Calculated properties

Crystal	Symmetry	Case	Theory	Remark	Result	experiment
CaAg$_2$GeO$_4$	I-42m	uniaxial strain ε = +1.6% along [100]	DFT (LDA)	-	effective mass of electrons 0.22 m0	-
Cu$_2$InAlO$_4$	P2/m	biaxially strained by -1.6% in the (001) plane	DFT-PBE	-	maximum distance from O to its first-shell neighbors 2.188 angstrom; out-of-plane strain ε$_⊥$ for the (001) orientation 0.757 %	-
Mn (manganese)	Fmmm	-	DFT-PBE	-	volume per atom 11.2 Å³/atom	Mn (I-43m): volume = 12.20 Å³/atom (diffraction)
rock salt silicon carbide	-	-	DFT-PBEsol	-	density of electronic states g(E) within roughly 0.2 eV on either side of the Fermi level 0.120 states/eV per atom	-
Li$_2$SrFe$_2$	P6$_3$/mmc	-	DFT-PBE	-	largest on-site spin moment 2.580 μ_B	-
Ti$_3$Al (trititanium aluminide)	Fm-3m	-	DFT (LDA)	-	density of electronic states g(E) within roughly 0.2 eV on either side of the Fermi level 1.627 states/eV per atom; average v$_F$ 1.899 10⁵ m/s; spin polarisation near the Fermi level 3.99 %; G$_{VRH}$ 19.76 GPa; Young's modulus (Voigt–Reuss–Hill average) 56.29 GPa; stiffness matrix element C11 128.1 GPa	Ti3Al (P63/mmc): shear modulus = 59 GPa; Ti3Al (α2, P63/mmc): Young's modulus = 145 GPa
Pb$_2$TiNbO$_6$	P4/mmm	at 20 GPa	DFT (r2SCAN)	-	density of electronic states g(E) within roughly 0.2 eV on either side of the Fermi level 0.229 states/eV per atom	-
TaMn6Al3As3	P-6m2	-	DFT-PBEsol	-	theoretical bandgap energy 0.00 eV	-
Fe$_7$Ni	C2/m	-	PET-OMat-S (machine-learned potential)	-	B$_0$ 142 GPa	-
MoW$_3$S$_2$Se$_6$	-	sheet	HSE06@PBE	-	theoretical E$_g$^dir 2.090 eV	-
InAl$_2$As$_3$	P3m1	biaxially strained by -3% in the (0001) plane	DFT-PBEsol	-	theoretical E$_g$^dir 0.755 eV	-
Pd$_2$GeSi	P4/mmm	-	MACE-MPA-0 (machine-learned potential)	doubtful: it relaxed to a cell whose proportions differ from the given one's by over 8%	lowest optical phonon frequency at Γ (imaginary shown as negative) -35.89 cm-1	-
CaGa$_2$P$_2$	P6$_3$/mmc	-	PBE+D3	-	volume per atom 21.2 Å³/atom	-
AgInSn	I4mm	-	MACE-MPA-0 (machine-learned potential)	-	lowest optical phonon frequency at Γ (imaginary shown as negative) 38.12 cm-1	-
Fe7O8	R-3m	-1.5% uniaxial strain along [0001]	DFT-PBEsol	-	magnetization M 0.28 μ_B/atom	-
InGaAlP$_3$	P3m1	-	SevenNet-0 (machine-learned potential)	-	G$_{VRH}$ 29.15 GPa; Young's modulus (Voigt–Reuss–Hill average) 76.90 GPa; stiffness matrix element C11 111.8 GPa; stiffness matrix element C12 50.09 GPa; stiffness matrix element C13 47.74 GPa; stiffness matrix element C33 122.5 GPa	-
Mn$_2$HfTiO$_6$	R3	-	SevenNet-0 (machine-learned potential)	-	volume per atom 11.9 Å³/atom	-
Mg$_4$ZnO$_5$	I4/m	biaxially strained by -2% in the (001) plane	DFT-PBEsol	-	ΔE vs. the undeformed cell 8.352 meV atom⁻¹; mean in-plane stress (negative in compression) -7.253 GPa	-
Ti$_3$Pb$_3$S$_2$O$_2$	C2	-	DFT (LDA)	-	magnetization M 0.00 μ_B/atom	-
Mo4GaSe4S4	Cm	-2.25% uniaxial strain along [001]	DFT-PBEsol	-	maximum distance from Mo to its first-shell neighbors 2.911 angstrom; mean transverse normal strain 0.633 %	-
antiferrodistortive STO	-	+2% [001] uniaxial strain, lateral dimensions fixed	DFT-PBEsol	-	lowest optical phonon frequency at Γ (imaginary shown as negative) -184.0 cm-1	-
Cd$_3$Hg$_2$S$_4$Se	R3m	-	PET-OMat-S (machine-learned potential)	-	G$_{VRH}$ 16.46 GPa; Young's modulus (Voigt–Reuss–Hill average) 44.44 GPa; stiffness matrix element C11 76.50 GPa; stiffness matrix element C12 37.97 GPa; stiffness matrix element C13 33.01 GPa; stiffness matrix element C33 82.69 GPa	-
wurtzite aluminum arsenide	P6$_3$mc	-	PBE+D3(BJ)	-	theoretical bandgap energy 1.74 eV	AlAs (zinc blende, F-43m): band gap = 2.1 eV (photoresponse of surface barrier contact)
AgBiNF	P3m1	-	PET-MAD-S 1.6 (machine-learned potential)	doubtful: it includes the strain energy of another functional's geometry	formation energy 0.05 eV/atom	-
HgZn$_3$S$_4$	P3m1	(0001) in-plane biaxial strain of +1.5%, no out-of-plane cell relaxation	DFT-PBE	doubtful	static dielectric constant 12.6	-
CdZnSeTe	R3m	-	DFT-PBEsol	doubtful	mean high-frequency relative permittivity 8.703; polarization-averaged long-wavelength refractive index 2.950	-
W$_2$MoO$_9$	Cmmm	biaxially strained by +2.4% in the (001) plane	HSE06@PBE	-	theoretical bandgap energy 1.80 eV	-
Sn (tin)	Pm-3m	-	DFT (LDA)	-	volume per atom 27.0 Å³/atom	Sn (I41/amd): volume = 27.06 Å³/atom (298 K, diffraction)
TiMo$_3$Al$_2$C$_2$	P3m1	-	MACE-MPA-0 (machine-learned potential)	-	stiffness matrix element C44 110.2 GPa; polycrystalline Poisson's ratio ν (Hill average) 0.274; polycrystalline P-wave velocity 7.099 km/s; S-wave velocity of the polycrystalline material 3.958 km/s; Θ$_D$ (elastic) 553.7 K	-
Cu$_2$FeOF$_5$	P3$_1$	-	PBE+U	-	magnetization M 0.33 μ_B/atom	-
Zn$_2$PH	P-6m2	at 4 GPa	SCAN	doubtful: the average over energy may be far from the value at the Fermi level itself, and can even change the other way	density of electronic states g(E) within roughly 0.2 eV on either side of the Fermi level 0.041 states/eV per atom	-
3C-germanium carbide	-	biaxially strained by +1% in the (001) plane	PBE0@PBE	-	theoretical bandgap energy 2.82 eV	-